Task: estimate the HSE06@PBE result for zinc-blende CdSe [F-43m].
Answer: calculated direct band gap 1.329 eV
Experimentally, it has a band gap of 1.7 eV (sphalerite, 300 K, direct).

Task: estimate the MACE-MPA-0 (machine-learned potential) result for beta-iron monoboride [Pnma] (+2% (001) biaxial strain).
Answer: strain-induced change in total energy 8.553 meV/atom and mean biaxial stress (tension positive) 8.363 GPa

Q: What does r2SCAN meta-GGA give for NiTeSe [P3m1] (uniaxially strained by +1% along [0001])?
A: The calculated VBM–CBM gap is 0.00 eV.

Q: What does DFT (PBEsol) give for SnHgN<sub>2</sub> [R3m] (uniaxially strained by +2.4% along [11-20])?
A: The volume is 16.3 Å³ per atom.

Q: What does r2SCAN meta-GGA give for aluminum chloride [P321]?
A: The volume is 21.1 Å³ per atom.
Experiment gives AlCl3 (C2/m) a volume of 22.09 Å³/atom (diffraction).

Task: estimate the DFT (PBE) result for ScIn<sub>5</sub>N<sub>6</sub> [Pmm2].
Answer: crystallographic density D<sub>x</sub> 6.152 g/cm3, mean NN distance 2.158 angstrom, cell parameter a 3.556 angstrom, lattice constant b 10.65 angstrom, cell parameter along the c axis 5.012 angstrom and mean distance between the scandium site and the 4 closest atoms 2.114 angstrom

Q: What does GW (G₀W₀@PBE) give for cubic perovskite sodium niobate?
A: The calculated VBM–CBM gap is 2.66 eV.
Experiment gives it an optical gap of 3.29 eV (cubic, powder, polymerised gel synthesis, UV-visible absorption).

Task: estimate the r2SCAN+D3(BJ) result for SnGeSe<sub>4</sub> [P-3m1] (+2% (0001) biaxial strain).
Answer: cell parameter a 3.787 angstrom, cell parameter along the c axis 12.11 angstrom, crystallographic density D<sub>x</sub> 5.600 g/cm3, mean NN distance 2.660 angstrom, shortest center-to-vertex distance in the Se coordination polyhedron 2.618 angstrom and longest Se–X distance (X = first-shell neighbor) 2.702 angstrom

Task: estimate the MACE-MPA-0 (machine-learned potential) result for Ni8CN [P4/mmm].
Answer: volume 10.1 Å³ per atom

Q: What does DFT (PBEsol) give for SnSi<sub>4</sub>C<sub>5</sub> [R3m] (-1.5% (10-10) biaxial strain)?
A: The hole eff. mass (directional harmonic avg.) is 0.614 m₀, the strain-induced change in total energy is 8.057 meV/atom and the mean biaxial stress (tension positive) is -7.630 GPa.

Task: estimate the r2SCAN meta-GGA result for Ti<sub>6</sub>ZrN<sub>7</sub> [C2/m] (-0.8% (001) biaxial strain).
Answer: longest Ti–X distance (X = first-shell neighbor) 2.191 angstrom and out-of-plane strain ε<sub>⊥</sub> for the (001) orientation 0.516 %

Q: What does HSE06@PBE give for BaSrZr2O6 [Amm2]?
A: The calculated VBM–CBM gap is 5.07 eV.

Task: estimate the revPBE result for Sn2SSeTe2 [P3m1, No. 156] (on the lattice of Pt2SSeTe2).
Answer: electronic density of states near the Fermi level (within about 0.2 eV) 0.415 states/eV per atom

Task: estimate the DFT (PBE) result for Ga<sub>8</sub>CoLu<sub>2</sub> [P4/mmm].
Answer: volume 17.7 Å³ per atom

Q: What does r2SCAN+D3(BJ) give for gallium(II) sulfide [P6<sub>3</sub>/mmc] (optimized from the NiAs prototype)?
A: The electronic density of states near the Fermi level (within about 0.2 eV) is 0.269 states/eV per atom and the average electron speed at the Fermi level is 8.726 10⁵ m/s.

Task: estimate the LAK result for 2H-indium arsenide.
Answer: volume 30.0 Å³ per atom
Measurements on InAs (F-43m) find a volume of 27.79 Å³/atom (diffraction).

Q: What does SevenNet-l3i5 (machine-learned potential) give for Ni<sub>2</sub>PdPtGe<sub>4</sub> [Pm] (+2% (001) biaxial strain)?
A: The volume is 15.3 Å³ per atom.

Task: estimate the PBE+U result for sodium nickel phosphate [Pnma].
Answer: volume 12.3 Å³ per atom

Task: estimate the PBE+U result for Mn<sub>2</sub>Rh<sub>3</sub>NaO<sub>8</sub> [R3m].
Answer: volume 11.9 Å³ per atom

Q: What does DFT (PBEsol) give for L10 iron palladium [P4/mmm] (AFM stacking of FM (110) layers)?
A: The electronic density of states near the Fermi level (within about 0.4 eV) is 1.764 states/eV per atom, the maximum spin magnetic moment on a single atom is 2.744 μ_B and the total energy with respect to the ferromagnetically initialised solution is 307.4 meV per Fe atom.
When FePd (P4/mmm) is measured, the ordered moment is 3.01 μB (for Fe, extrapolated from room temperature to 0 K, by neutron diffraction).

Task: estimate the DFT (PBE) result for Al<sub>3</sub>Ga<sub>2</sub>YN<sub>6</sub> [Cm].
Answer: ΔH<sub>f</sub> -0.97 eV per atom

Task: estimate the DFT (PBEsol) result for B<sub>2</sub>AsSb [R3m] (uniaxially strained by +2% along [0001], zero transverse strain).
Answer: strain-induced change in total energy 5.268 meV/atom and uniaxial stress (+ tensile, − compressive) 5.513 GPa

Task: estimate the DFT (PBE) result for CoFe [P-6m2].
Answer: net spin moment 2.06 μB/atom
Experimentally, CoFe (Pm-3m) has a saturation moment per atom of 2.42 μB (ordered alloy).

Task: estimate the PBE+U result for nickel oxide [R-3m].
Answer: volume 9.6 Å³ per atom
In experiments on NiO (Fm-3m), the volume is 9.12 Å³/atom (diffraction).

Task: estimate the r2SCAN meta-GGA result for CdAs [P6<sub>3</sub>/mmc].
Answer: electronic density of states near the Fermi level (within about 0.2 eV) 0.557 states/eV per atom, average electron speed at the Fermi level 7.684 10⁵ m/s and ΔE (vs. Pbca phase) 282.8 meV/atom

Task: estimate the SevenNet-0 (machine-learned potential) result for LaPd2As2 [I4/mmm].
Answer: ΔH<sub>f</sub> -0.92 eV per atom

Task: estimate the r2SCAN meta-GGA result for Nb3W3C5 [Cm] (-0.8% biaxial strain in the (001) plane).
Answer: cell parameter a 5.359 angstrom, lattice constant b 9.348 angstrom, cell parameter along the c axis 5.406 angstrom, crystallographic density D<sub>x</sub> 11.60 g/cm3, mean NN distance 2.113 angstrom and shortest center-to-vertex distance in the Nb coordination polyhedron 2.098 angstrom

Task: estimate the DFT-LDA result for Li<sub>2</sub>ClI [R-3m].
Answer: volume 20.1 Å³ per atom

Q: What does HSE06@PBE give for a 2D sheet of Sn<sub>3</sub>PbO<sub>4</sub> (remark: doubtful)?
A: The ionization potential (IP) is 5.31 eV.

Task: estimate the r2SCAN+rVV10 result for AlBNAs [R3m] (at 2 GPa).
Answer: volume 12.5 Å³ per atom

Q: What does DFT (PBE) give for Ti<sub>2</sub>Pb<sub>3</sub>O<sub>7</sub> [I4/mmm] (remark: doubtful: it includes the strain energy of another functional's geometry)?
A: The ΔH<sub>f</sub> is -2.07 eV per atom.

Task: estimate the PET-OMAD-S (machine-learned potential) result for Ge<sub>4</sub>S<sub>7</sub>Se [R3m].
Answer: volume 19.1 Å³ per atom